Calculated properties

compound, space group, method, remark, E_f [eV per atom], observed
monoclinic ordered Hf₀.₂Ti₀.₈S₂, "C2/m, No. 12", rVV10, -, -1.5, -
tetragonal SnCdS₂, "P4/mmm, No. 123", optB88-vdW, -, -0.6, -
tetragonal InPtAu₂, "I4/mmm, No. 139", GGA-PBEsol, -, -0.2, -
orthorhombic In₉Mo₂Nb, "Fmmm, No. 69", r2SCAN+D3(BJ)-ATM, -, 0.1, -
monoclinic ZrKO₃, "C2/m, No. 12", vdW-DF-cx, -, -2.8, -
HfTiAgCu, P4mm, MS2, doubtful: it includes the strain energy of another functional's geometry, -0.1, -
CsPN2, Fd-3m, HSE, doubtful, -0.4, -
orthorhombic ZnCdMgO₃, "Imm2, No. 44", r2SCAN+D3(BJ), doubtful: it includes the strain energy of another functional's geometry, -1.9, -
cubic ZnCuRhSc, "F4̄3m, No. 216", GGA-PBEsol, -, -0.5, -
MgHg4SSeTe3, Cm, r²SCAN, -, -0.4, -
ScSi, Pnma, rev-vdW-DF2, doubtful: it includes the strain energy of another functional's geometry, -0.8, -
cubic Zn₂Si, "Fm3̄m, No. 225", RPA@r2SCAN, -, 0.1, -
trigonal ordered Al₀.₅Ga₁.₅NAs, "P3m1, No. 156", PET-MAD-S 1.6 (machine-learned potential), -, -0.2, -
tetragonal Ti₂Ge, "I4/mmm, No. 139", LDA, -, -0.6, -
trigonal Al₂Ga₃BP₆, "P3m1, No. 156", GGA-PBEsol, -, -0.3, -
rhombohedral Pb₃Sn₂Se₂Te₃, "R3m, No. 160", r2SCAN+rVV10, -, -0.5, -
tetragonal CoFeSi₄, "I422, No. 97", PET-OMat-S (machine-learned potential), -, -0.3, -
monoclinic Zr₂TiS₆, "C2/m, No. 12", vdW-DF2, -, -1.7, -
hexagonal BP (boron monophosphide), "P6₃/mmc, No. 194", RPA@r2SCAN, -, 0.8, "BP (F-43m): formation enthalpy = -115.5 kJ/mol (298 K, fluorine combustion calorimetry)"
orthorhombic LaSe₂ (lanthanum diselenide), "Immm, No. 71", r2SCAN+SOC, -, -2.0, -
cubic RuV₂Ta, "F4̄3m, No. 216", HSE, doubtful: it includes the strain energy of another functional's geometry, -0.3, -
orthorhombic TiNi (titanium nickelide), "Pnma, No. 62", r²SCAN, -, -0.4, TiNi (Pm-3m): formation enthalpy = -62.19 kJ/mol (solution calorimetry in liquid Al)
rhombohedral Al₅PBi₂Sb₂, "R3m, No. 160", GGA-PBEsol, -, -0.1, -
Ba2SrMg, P4/mmm, PET-MAD-S 1.6 (machine-learned potential), -, 0.0, -